PBEsol run on trigonal CdZn₅SSe₅ in P3m1, under uniaxial strain of -0.8% in the [112̄0] direction finished: average volume per atom = 22.7 A^3/atom
r2SCAN run on orthorhombic NiGe₂ in Cmce, (010) in-plane biaxial strain of -2% finished: average volume per atom = 14.4 A^3/atom
r2SCAN run on Bi2O2Se in I4/mmm, +1.5% shear strain between [001] and [100] (remark: doubtful) finished: hole effective mass (harmonic mean over directions) = 0.515 m0; vs expt.: unstrained Bi2O2Se (I4/mmm): hole mass 2.41 m_e (single crystal, longitudinal, ARPES)
PET-OMat-S (machine-learned potential) run on cubic Li₂AgIn in F4̄3m finished: formation energy per atom = -0.31 eV per atom
optB88-vdW run on rhombohedral MgGa₂Se₄ in R3m finished: average volume per atom = 24.1 A^3/atom
LDA run on hexagonal InB₅N₄P₂ in P6̄m2 finished: calculated E_gap = 0.00 eV
PBEsol run on orthorhombic Ti₃HfC₃ in Cmcm (remark: without LO-TO splitting) finished: highest optical phonon frequency at Γ = 686 cm-1
LDA run on monoclinic MgAl₂Se₂Te₂ in C2 (remark: doubtful: it includes the strain energy of another functional's geometry) finished: formation energy per atom = -0.73 eV per atom